DFT results

* LiGa (Fd-3m): LDA (remark: doubtful) density of states within about 0.4 eV of the Fermi level 0.136 states/eV per atom
* CdO (cadmium oxide) (Fm-3m, no. 225): PBE+D3 (remark: doubtful) density of states within about 0.4 eV of the Fermi level 0.044 states/eV per atom
* HfTaC2 (hafnium tantalum carbide) (P4/nmm, no. 129), superlattice, 2/2 stacking: PBEsol density of states within about 0.4 eV of the Fermi level 0.265 states/eV per atom, shear modulus (Hill average) 217.0 GPa, Young's modulus (Hill average) 522.7 GPa, Poisson's ratio (Hill average) 0.205, longitudinal speed of sound in a polycrystal 6.504 km/s, transverse speed of sound in a polycrystal 3.964 km/s; vs experimental value: HfTaC2 (alloy, Fm-3m): Young's modulus = 523.8 GPa
* B2 ZrRu (Pm-3m): LDA density of states within about 0.4 eV of the Fermi level 0.380 states/eV per atom
* rock-salt TiC (Fm-3m): r²SCAN density of states within about 0.4 eV of the Fermi level 0.140 states/eV per atom, Drude plasma energy (mean over directions) 3.824 eV, resistivity times mean free path, ρλ (mean over directions) 23.37 10⁻¹⁶ Ω m²
* α-Ge: LDA density of states within about 0.4 eV of the Fermi level 0.044 states/eV per atom
* AuGa2 (Fm-3m): r²SCAN density of states within about 0.4 eV of the Fermi level 0.295 states/eV per atom, Drude plasma energy (mean over directions) 7.725 eV, resistivity times mean free path, ρλ (mean over directions) 10.52 10⁻¹⁶ Ω m²
* TiNbC2 (P4/mmm), 1 + 1 superlattice: r²SCAN density of states within about 0.4 eV of the Fermi level 0.300 states/eV per atom, Drude plasma energy (mean over directions) 6.046 eV, Drude plasma energy (in the basal plane) 6.000 eV, Drude plasma energy (along c) 6.137 eV, resistivity times mean free path, ρλ (mean over directions) 9.739 10⁻¹⁶ Ω m², resistivity times mean free path, ρλ (in the basal plane) 9.797 10⁻¹⁶ Ω m²
* rock-salt TiN (Fm-3m, no. 225): revPBE density of states within about 0.4 eV of the Fermi level 0.406 states/eV per atom
* InSn intermetallic (P4/mmm, no. 123): PBE+D3(BJ) density of states within about 0.4 eV of the Fermi level 0.526 states/eV per atom
* B2 AlOs: LDA density of states within about 0.4 eV of the Fermi level 0.624 states/eV per atom
* hexagonal NbB2: PBE density of states within about 0.4 eV of the Fermi level 0.347 states/eV per atom
* Sr3LaBi2 intermetallic (Immm, no. 71): PBEsol density of states within about 0.4 eV of the Fermi level 0.815 states/eV per atom, energy of mixing from Sr2Bi and La2Bi in the I4/mmm structure 52.75 meV/atom
* RuC2 (ruthenium carbide) (Pmmn, no. 59): vdW-DF (remark: doubtful: it relaxed to a cell whose proportions differ from the given one's by over 8%) density of states within about 0.4 eV of the Fermi level 0.656 states/eV per atom
* fcc Al: LDA density of states within about 0.4 eV of the Fermi level 0.413 states/eV per atom
* B2 AgMg (Pm-3m, no. 221): vdW-DF-C09 density of states within about 0.4 eV of the Fermi level 0.281 states/eV per atom
* BH3 (Pm-3m, no. 221): PBEsol density of states within about 0.4 eV of the Fermi level 0.083 states/eV per atom
* VW intermetallic (Pm-3m, no. 221): LDA density of states within about 0.4 eV of the Fermi level 0.828 states/eV per atom, energy of mixing from V and W in the Im-3m structure -82.41 meV/atom
* NiAs2 (nickel arsenide) (Pa-3, no. 205), lattice parameters set to PtAs2 values: WC density of states within about 0.4 eV of the Fermi level 0.393 states/eV per atom
* HfAl3 (Fmmm): PBEsol density of states within about 0.4 eV of the Fermi level 0.329 states/eV per atom, shear modulus (Hill average) 89.56 GPa, Young's modulus (Hill average) 212.5 GPa, Poisson's ratio (Hill average) 0.186, longitudinal speed of sound in a polycrystal 6.043 km/s, transverse speed of sound in a polycrystal 3.753 km/s
* CuIr intermetallic (P4/mmm, no. 123): PW91 density of states within about 0.4 eV of the Fermi level 1.386 states/eV per atom, energy of mixing from Ir and Cu in the Fm-3m structure 275.4 meV/atom
* RuAl2 intermetallic (I4/mmm, no. 139): PBEsol density of states within about 0.4 eV of the Fermi level 0.183 states/eV per atom, shear modulus (Hill average) 129.6 GPa, Young's modulus (Hill average) 313.4 GPa, elastic constant C11 312.3 GPa, elastic constant C12 117.3 GPa, elastic constant C13 117.3 GPa
* SrAg intermetallic (P4/mmm, no. 123): r²SCAN density of states within about 0.4 eV of the Fermi level 0.661 states/eV per atom
* LiAg3 intermetallic (Pm-3m, no. 221): PBE density of states within about 0.4 eV of the Fermi level 0.325 states/eV per atom